Q: What does r2SCAN+rVV10 give for CuORb (Cmcm, No. 63)?
A: The volume is 23 A^3/atom.
Measurements on CuORb (I4/m) find a volume of 22.12 Å³/atom (diffraction).

Q: What does DFT (r2SCAN) give for AuLiRa5 (P-6m2, No. 187)?
A: The volume is 56 A^3/atom.

Task: estimate the DFT (r2SCAN) result for MgRhSi (Pnma).
Answer: volume 15 A^3/atom

Q: What does DFT (r2SCAN) give for Ca3Ga2N4 (C2/c)?
A: The volume is 14 A^3/atom.